triclinic Mn3S14 (P-1) by DFT (PBE) => ΔH_f -0.28 eV per atom
KPbVO4 (P-3m1) by DFT (r2SCAN) => total magnetic moment per atom 0.00 μB/atom
Rb2KBF6 (Fm-3m) by DFT (r2SCAN) => ΔH_f -2.82 eV per atom
tetragonal LiTlHgSe2 (I-4m2) by r²SCAN+rVV10 => atomic volume 24.9 Å³/atom
BeB2Se4 (I-42m) by DFT (r2SCAN) => shear modulus 61 GPa, Young's modulus E 147 GPa
TaZnGa (P4122) by DFT (r2SCAN) => density ρ 11.83 g cm⁻³, energy relative to competing phases -23 meV/atom, cohesive energy 4.34 eV per atom, density of states at the Fermi energy 0.08 per eV per atom
hexagonal GdPt5 (P6/mmm) by DFT (r2SCAN) => density ρ 17.28 g cm⁻³, energy relative to competing phases -63 meV/atom, cohesive energy 6.14 eV per atom, density of states at the Fermi energy 0.67 per eV per atom
BaLaMgRuO6 (Pc) by DFT (r2SCAN) => ΔH_f -2.65 eV per atom
orthorhombic iodine dioxide (Fdd2) by r²SCAN+D4 => density ρ 4.71 g cm⁻³; vs expt.: IO2 (P21/c): density 4.97 g/cm³
hexagonal Hf4Re3Be5 (P63/mmc) by DFT (r2SCAN) => total magnetic moment per atom 0.00 μB/atom
ilmenite-type NaNbO3 (R-3) by DD-r²SCANH with spin-orbit coupling => DD-r2SCANH minimum direct gap minus fundamental gap 0.01 eV
hexagonal Y3Si5 by DFT (r2SCAN) => ΔH_f -0.70 eV per atom
tetragonal CsCuF4 (P4/mmm) by hybrid DFT (HSE06) => maximum local moment m_max 1.26 μB, magnetic polarization J 0.00 T
hexagonal TaBe2 (P6/mmm) by DFT (r2SCAN) => total magnetic moment per atom 0.00 μB/atom
SiI3 (R-3) by r²SCAN+D4 => lattice energy 94.7 kJ/mol
Li4Mn2Sb3 (Imm2) by DFT (r2SCAN) => total magnetic moment per atom 1.00 μB/atom
SrIr2GeAs (P4/nmm) by DFT (r2SCAN) => total magnetic moment per atom 0.00 μB/atom
monoclinic CsK(ClO4)2 (Pm) by hybrid DFT (HSE06) => atomic volume 18.2 Å³/atom
hexagonal KHgP (P63/mmc) by r²SCAN+rVV10 => total magnetic moment per atom 0.00 μB/atom
orthorhombic ZrPd2Zn (Pmma) by DFT (r2SCAN) => density ρ 9.54 g cm⁻³, energy relative to competing phases -18 meV/atom, cohesive energy 4.53 eV per atom, density of states at the Fermi energy 0.26 per eV per atom
orthorhombic Rb2LiVO4 (Fddd) by DFT (r2SCAN) => atomic volume 17.8 Å³/atom; vs expt.: Rb2LiVO4 (Cmc21): volume 17.05 Å³/atom (diffraction)
cubic iron dioxide (Pa-3), double counting: following, kelvin: 600 by PBEsol+DMFT at 600 K, paramagnetic => E_g (DMFT, paramagnetic) 0.0 eV, largest long-time local moment (z component, paramagnetic DMFT) 4.0 μB, largest unscreened (instantaneous) local moment along one axis within DMFT 4.16 μB
hexagonal ReCo3B2 (P6/mmm) by DFT (PBE) => shear modulus 144 GPa, Young's modulus E 372 GPa
cubic Hf2ReRu3Si2 (Pn-3m) by DFT (PBE) => atomic volume 15.0 Å³/atom
orthorhombic CaReB4 (Cmmm) by DFT (PBE) => bulk modulus 202 GPa
CuZn3BS5 (P1) by HSEsol => atomic volume 17.0 Å³/atom
Cs2Zn3N2S (P-1) by DFT (r2SCAN) => ΔH_f -0.42 eV per atom
orthorhombic CsBaCl3 (Pnma) by hybrid DFT (HSE06) => calculated minimum direct band gap 6.72 eV
Pb2ZnWO6 (Cm) by r²SCAN+rVV10 => density ρ 9.33 g cm⁻³, cohesive energy 5.16 eV per atom
orthorhombic slaked lime (Pmn21) by r²SCAN+rVV10 => ΔH_f -2.02 eV per atom; vs expt.: Ca(OH)2 (portlandite, P-3m1): formation enthalpy -986.09 kJ/mol (298 K)
NiMn(HF2)2F2 (P21/c) by r²SCAN+U, Reuss's bound at 300 K => Reuss bound on the bulk modulus at room temperature calculated with r²SCAN+U 24 GPa
tetragonal Ba2YMoO6 (I4/mmm) by r²SCAN+U => atomic volume 14.9 Å³/atom